compound  space group  system  lab value  method  remark  result
YAlO3 (yttrium monoaluminate)  R-3c, #167  +1% (0001) biaxial strain  -  PBEsol  without LO-TO splitting  highest zone-center phonon frequency 744 cm-1
As2Sn2Sr  R-3m, #166  +1.6% biaxial (0001) strain at constant perpendicular cell length  -  revPBE+D3(BJ)  -  lowest optical phonon at the zone centre (negative if imaginary) 66.31 cm⁻¹
Cr2OSI2  Pmm2  at 3 GPa  -  r2SCAN+rVV10  -  longest distance from Cr to its first shell of neighbours 2.312 Å; change in volume -7.266 %
CuInGeSe4  I-4  -2% biaxial strain in the (001) plane  -  r2SCAN  -  strain normal to the (001) plane 2.340 %
CoNi3Si8  Pmmm, #47  -0.75% (001) biaxial strain  -  GFN1-xTB (tight binding)  -  energy relative to the unstrained cell 0.633 meV/atom; mean in-plane stress, positive in tension -0.865 GPa
Cd3ZnTe2Se2  Amm2  -1.2% uniaxial strain along [001]  -  PET-OMAD-S+D3(BJ) (machine-learned potential)  -  volume 28 Å³/atom
rock-salt LaS  Fm-3m  -  bulk modulus 89 GPa (powder, synchrotron X-ray diffraction in a diamond anvil cell)  PBEsol  -  bulk modulus 91 GPa
AlCoGa  F-43m, #216  -  -  PBEsol  -  density 5.844 g/cm³; mean distance to the nearest neighbour 2.431 Å; lattice constant a 5.613 Å; mean distance from the Co site to its 8 nearest neighbours 2.431 Å